{"compound": "Mg2SrBaSi2", "space_group": "P4mm, #99", "system": "neutral Si vacancy defect (Vac_Si) (site 2 of 2), 24-site supercell", "method": "MS1", "density of states within about 0.4 eV of the Fermi energy [states/eV per atom]": 0.341}
{"compound": "Al2CuNiCo", "space_group": "P3m1, #156", "system": "neutral Co self-interstitial (Co_i), 30-site supercell", "method": "r²SCAN+rVV10", "density of states within about 0.4 eV of the Fermi energy [states/eV per atom]": 0.582}
{"compound": "RuB", "space_group": "Immm", "system": "Fe substituting for Ru, 12.5% Fe", "method": "r2SCAN meta-GGA", "density of states within about 0.4 eV of the Fermi energy [states/eV per atom]": 0.341}
{"compound": "Pt3TiS3Se5", "space_group": "Cm, #8", "system": "Te-for-Se substitution (Te_Se) (site 5 of 5), 1 in every 10 substituted", "method": "rVV10", "remark": "doubtful: it relaxed to a cell whose proportions differ from the given one's by over 8%", "density of states within about 0.4 eV of the Fermi energy [states/eV per atom]": 0.242}
{"compound": "La3SnO2", "space_group": "I4/mmm", "system": "neutral La vacancy (4-fold site), 30-atom cell", "method": "optPBE-vdW", "density of states within about 0.4 eV of the Fermi energy [states/eV per atom]": 0.295}
{"compound": "ZnCoRh2Sc4", "space_group": "R-3m, #166", "system": "Cu-for-Rh substitution (Cu_Rh), 1 in every 8 substituted", "method": "r2SCAN meta-GGA", "density of states within about 0.4 eV of the Fermi energy [states/eV per atom]": 0.514}
{"compound": "ordered PtS0.8Se1.2", "space_group": "P3m1, #156", "system": "neutral interstitial Li (Li_i), 60-site supercell", "method": "rVV10", "density of states within about 0.4 eV of the Fermi energy [states/eV per atom]": 0.280}
{"compound": "Ba2GaBi5", "space_group": "I4mm", "method": "optB88-vdW", "density of states within about 0.4 eV of the Fermi energy [states/eV per atom]": 0.529}
{"compound": "Ga3PdRh2Sc3", "space_group": "P31m, #157", "system": "neutral Rh-on-Ga antisite defect (Rh_Ga), 27-site supercell", "method": "SCAN", "density of states within about 0.4 eV of the Fermi energy [states/eV per atom]": 0.585}
{"compound": "Cu14Au19Pt2", "space_group": "R-3, #148", "system": "large pair separation", "method": "DFT-LDA", "density of states within about 0.4 eV of the Fermi energy [states/eV per atom]": 0.298}
{"compound": "Heusler AlRu2Nb", "system": "Cu-for-Al substitution (Cu_Al), 1 in every 8 substituted", "method": "r²SCAN+rVV10", "density of states within about 0.4 eV of the Fermi energy [states/eV per atom]": 0.373}
{"compound": "Co5Se8", "space_group": "I-4m2, #119", "method": "r2SCAN meta-GGA", "density of states within about 0.4 eV of the Fermi energy [states/eV per atom]": 0.559}
{"compound": "Co7Ti4Ge6", "space_group": "Im-3m, #229", "system": "Sb-for-Ge substitution (Sb_Ge), 8.33% Sb substitution", "method": "r2SCAN meta-GGA", "density of states within about 0.4 eV of the Fermi energy [states/eV per atom]": 0.785}
{"compound": "Au2Cu2Sn3Bi", "space_group": "P3m1", "system": "neutral Cu-on-Au antisite (next to 3 Bi, 2 Cu and 3 Sn), 32-atom cell", "method": "AM05", "density of states within about 0.4 eV of the Fermi energy [states/eV per atom]": 0.412}
{"compound": "AlZnCuSc", "space_group": "F-43m, #216", "system": "Mn-for-Sc substitution (Mn_Sc), 1 in every 8 substituted", "method": "SOGGA", "density of states within about 0.4 eV of the Fermi energy [states/eV per atom]": 0.316, "DOS spin polarization near EF [%]": 3.59, "net spin magnetic moment per cell [μ_B]": 4.306, "highest spin moment of any atom [μ_B]": 3.524}
{"compound": "hexagonal ZrO", "space_group": "P-62m", "system": "P substituting for O, 1 in 18", "method": "HSE06 hybrid DFT", "density of states within about 0.4 eV of the Fermi energy [states/eV per atom]": 0.073}
{"compound": "In2Cu4TiMg", "space_group": "P4/mmm, #123", "system": "neutral In vacancy defect (Vac_In) (site 1 of 2), 32-site supercell", "method": "HSE12s", "density of states within about 0.4 eV of the Fermi energy [states/eV per atom]": 0.314}
{"compound": "MnNi3Se4", "space_group": "P-43m", "system": "As substituting for Se, 1 in 16", "method": "r2SCAN meta-GGA", "remark": "doubtful: the average over energy may be far from the value at the Fermi level itself, and can even change the other way", "density of states within about 0.4 eV of the Fermi energy [states/eV per atom]": 0.637}
{"compound": "Ru2MoZr3Si3", "space_group": "Cm, #8", "system": "neutral Si-on-Ru antisite defect (Si_Ru), 27-site supercell", "method": "optB86b-vdW", "density of states within about 0.4 eV of the Fermi energy [states/eV per atom]": 0.415}
{"compound": "PrVO3", "space_group": "Pm-3m", "lab value": "PrVO3 (P21/c): ordered moment 1.62 μB (single crystal, for Pr, 10 K, single-crystal neutron diffraction)", "method": "PBEsol+U+SOC", "density of states within about 0.4 eV of the Fermi energy [states/eV per atom]": 0.576, "highest spin moment of any atom [μ_B]": 1.912, "maximum absolute m_orb over all atomic sites [μ_B]": 0.601}
{"compound": "ZnPd4Ba2As3", "space_group": "P-4m2, #115", "method": "rSCAN", "density of states within about 0.4 eV of the Fermi energy [states/eV per atom]": 0.470}
{"compound": "Y4AsSe3", "space_group": "I4/mmm, #139", "system": "La-for-Y substitution (La_Y) (next to 2 As and 4 Se), 1 in every 16 substituted", "method": "HSE06 hybrid DFT", "density of states within about 0.4 eV of the Fermi energy [states/eV per atom]": 0.349}
{"compound": "Pt3Ta5", "space_group": "Cmmm, #65", "method": "HSE12s", "density of states within about 0.4 eV of the Fermi energy [states/eV per atom]": 0.599}
{"compound": "Al7AgLa2", "space_group": "P-4m2, #115", "system": "Zn-for-Al substitution (Zn_Al) (site 2 of 5), 1 in every 28 substituted", "method": "DFT (PBEsol)", "density of states within about 0.4 eV of the Fermi energy [states/eV per atom]": 0.344}